Computed values

Task: estimate the an optimally tuned hybrid with spin-orbit coupling result for SrCuScS3 in Cmcm.
Answer: computed band gap 2.30 eV
When it is measured, the band gap is 2.24 eV (powder, diffuse reflectance).